When cubic ordered Hg0.25Cd0.75Te [P-43m] is calculated with r2SCAN+rVV10, the net magnetization is 0.00 μ_B/atom.
We ran DFT-r2SCAN on vacancy-ordered double perovskite Cs2PtBr6 and found that its net magnetization is 0.00 μ_B/atom.
We ran DFT-r2SCAN on orthorhombic Ca4LaSbTe4 [Cmmm] and found that its net magnetization is 0.00 μ_B/atom.
When monoclinic Li2BC5 [P2/m] is calculated with DFT-PBE, the net magnetization is 0.00 μ_B/atom.
We ran DFT-r2SCAN on MgPtCd4 [F-43m] and found that its net magnetization is 0.00 μ_B/atom.
When GdPt2 [Imma] is calculated with DFT-r2SCAN, the net magnetization is 2.36 μ_B/atom. In the lab, GdPt2 (Fd-3m) shows a net moment of 2.33 μB/atom (roughly, by magnetic measurements).
We ran DFT-r2SCAN on rhombohedral VWF6 [R-3] and found that its net magnetization is 0.62 μ_B/atom.
When rhombohedral ZnFe2ReO6 [R3] is calculated with DFT-r2SCAN, the net magnetization is 0.00 μ_B/atom.